With r2SCAN meta-GGA, we obtain for Pd4Cd3Al [I4/mmm] a lattice parameter a of 4.291 Å, a density ρ of 10.08 g/cm³ and an average nearest-neighbor distance of 2.742 Å.
With r2SCAN meta-GGA, we obtain for AgTlVF6 [F-43m] (-1.5% biaxial strain in the (111) plane) a lattice parameter a of 8.498 Å, a density ρ of 5.170 g/cm³, an average nearest-neighbor distance of 2.039 Å, a distance from vanadium to the closest atom in its first coordination shell of 1.852 Å, a maximum first-shell bond length around vanadium of 1.859 Å and an out-of-plane strain ε⊥ for the (111) orientation of 2.545 %.
Calculations on Al4Zr2C5 [R-3m] (-0.75% biaxial strain in the (10-10) plane) with r2SCAN meta-GGA yield a lattice parameter a of 3.345 Å, a c of 40.69 Å, a density ρ of 4.454 g/cm³, an average nearest-neighbor distance of 2.079 Å, a distance from zirconium to the closest atom in its first coordination shell of 2.348 Å and a maximum first-shell bond length around zirconium of 2.386 Å.
Calculations on AgCdGaTe2Se [Cc] (under biaxial strain of -3% in the (100) plane) with HSE06 hybrid DFT yield a lattice parameter a of 7.876 Å, a length of lattice vector b of 12.71 Å, a c of 7.469 Å, a density ρ of 5.908 g/cm³, an average nearest-neighbor distance of 2.544 Å and a distance from cadmium to the closest atom in its first coordination shell of 2.637 Å.
With HSE06+D3, we obtain for C4H5ClN2O4 [P21/c] a lattice parameter a of 5.189 Å, a length of lattice vector b of 8.556 Å, a c of 15.23 Å, a density ρ of 1.841 g/cm³, an average nearest-neighbor distance of 1.198 Å and a conventional-cell β of 105.5 °. As measured, C4H5ClN2O4 (P21/c) has a = 5.276, b = 8.627 Å (294 K, diffraction, on the paper's own axes).
With r2SCAN meta-GGA, we obtain for BaTi2AlO6 [Cm] a lattice parameter a of 9.153 Å, a length of lattice vector b of 5.615 Å, a c of 5.312 Å, a density ρ of 5.299 g/cm³, an average nearest-neighbor distance of 1.977 Å and a conventional-cell β of 125.2 °.
Calculations on CoNiV2Sb4 [P-3m1] (+0.75% biaxial strain in the (0001) plane) with r2SCAN meta-GGA yield a lattice parameter a of 3.782 Å, a c of 11.84 Å, a density ρ of 8.000 g/cm³, an average nearest-neighbor distance of 2.593 Å, a distance from nickel to the closest atom in its first coordination shell of 2.573 Å and a maximum first-shell bond length around nickel of 2.573 Å.
With r2SCAN meta-GGA, we obtain for orthorhombic caesium lead bromide (uniaxial [001] strain of -2%) a lattice parameter a of 9.942 Å, a length of lattice vector b of 4.626 Å, a c of 16.60 Å, a density ρ of 5.043 g/cm³, an average nearest-neighbor distance of 3.114 Å and a distance from lead to the closest atom in its first coordination shell of 2.861 Å. Measurements on CsPbBr3 (Pnma) find a = 8.258 Å (powder XRD, on the paper's own axes). Measurements on unstrained CsPbBr3 (orthorhombic, Pnma) find a density of 4.86 g/cm³.
Calculations on TlI-type stannous sulfide with r²SCAN+rVV10 yield a lattice parameter a of 4.066 Å, a length of lattice vector b of 11.56 Å, a c of 4.066 Å, a density ρ of 5.238 g/cm³, an average nearest-neighbor distance of 2.575 Å and a distance from tin to the closest atom in its first coordination shell of 2.575 Å. Measurements on SnS (herzenbergite, Pnma) find a density of 5.22 g/cm³.
Calculations on InAlSe3 [Cmc21] (under biaxial strain of +1.5% in the (010) plane) with HSE06+D3 yield a lattice parameter a of 3.976 Å, a length of lattice vector b of 20.31 Å, a c of 6.522 Å, a density ρ of 4.776 g/cm³, an average nearest-neighbor distance of 2.454 Å and a distance from aluminum to the closest atom in its first coordination shell of 2.371 Å.
Calculations on TaTiW4 [C2/m] (+0.8% uniaxial strain along [010]) with r2SCAN meta-GGA yield a lattice parameter a of 10.14 Å, a length of lattice vector b of 3.204 Å, a c of 6.342 Å, a density ρ of 16.35 g/cm³, an average nearest-neighbor distance of 2.732 Å and a distance from titanium to the closest atom in its first coordination shell of 2.791 Å.
Calculations on ZnHg4Se2Te3 [Cm] with r2SCAN meta-GGA yield a lattice parameter a of 23.30 Å, a length of lattice vector b of 4.456 Å, a c of 6.292 Å, a density ρ of 7.429 g/cm³, an average nearest-neighbor distance of 2.671 Å and a conventional-cell β of 105.5 °.